ZrTi2SnS8, isolated sheet, biaxial in-plane strain ε = +2% by PET-MAD-S 1.6 (machine-learned potential) => energy relative to the unstrained cell 7.569 meV/atom, mean in-plane stress, positive in tension 1.603 N/m
H2CdO2 (space group Cm) by PBEsol => lattice constant a 6.569 Å, lattice constant b 10.05 Å, lattice constant c 3.431 Å, density 4.955 g/cm³, mean distance to the nearest neighbour 1.244 Å, β of the conventional cell 120.0 ° [experiment: b = 10.223 Å (X-ray diffraction, on the paper's own axes), density = 4814 kg/m³ (γ, 293 K)]
K (space group Im-3m) by PBE => density of states within about 0.2 eV of the Fermi level 0.746 states/eV per atom, mean Fermi velocity 8.349 10⁵ m/s
Ga2Al2Sb3As (space group R3m, no. 160), +1% (11-20) biaxial strain by PBE => volume 28.9 Å³ per atom
Mg4Si3GeN8 (space group P1, no. 1) by PBEsol => volume 10.9 Å³ per atom
α-zirconium (space group P63/mmc, no. 194), -1.2% (0001) biaxial strain by PBEsol => calculated band gap 0.00 eV [experiment: unstrained Zr (P63/mmc): band gap = 0 eV (a metal, no gap)]
tungsten disulphide (space group P63/mmc, no. 194), under 3 GPa pressure by PBE+D3(BJ) => lattice constant a 3.129 Å, lattice constant c 11.77 Å, density 8.252 g/cm³, mean distance to the nearest neighbour 2.398 Å, shortest distance from W to its first shell of neighbours 2.398 Å, longest distance from W to its first shell of neighbours 2.398 Å [experiment: WS2 (C7, P63/mmc) at ambient pressure: a = 3.16, c = 12.3 Å; WS2 (P63/mmc) at ambient pressure: density = 7.4 g/cm³]
InScO3 (space group P63/mmc) by r²SCAN => volume 12.8 Å³ per atom
MoReS3Se (space group P3m1), +1% biaxial strain in the (0001) plane by r2SCAN+SOC => density of states within about 0.2 eV of the Fermi level 0.443 states/eV per atom
Si5Ge2Sn3 (space group Cm, no. 8) by PBEsol => shortest distance from Sn to its first shell of neighbours 2.558 Å, longest distance from Sn to its first shell of neighbours 2.785 Å
FePb3S4 (space group Cmmm, no. 65) by PBEsol => density of states within about 0.2 eV of the Fermi level 0.571 states/eV per atom, spin polarisation near the Fermi level -96.76 %, largest spin moment on one atom 3.288 μB
PbGe9 (space group Imm2), -3% uniaxial strain along [100] by PBE => volume 25.2 Å³ per atom
AlB2P2As (space group Imm2), -1% uniaxial strain along [010] by PBEsol => longest distance from P to its first shell of neighbours 2.025 Å, mean transverse strain 0.156 %
PdMn2O4 (space group Pbam, no. 55) by PBE+U => largest spin moment on one atom 4.570 μB
NbTiSi4 (space group F222, no. 22) by PET-OMat-S (machine-learned potential) => shear modulus (Hill average) 116.5 GPa, Young's modulus (Hill average) 280.1 GPa
TaNbO5 (space group Pm), +3% uniaxial strain along [001] by PBE => longest distance from O to its first shell of neighbours 2.203 Å, mean transverse strain -1.264 %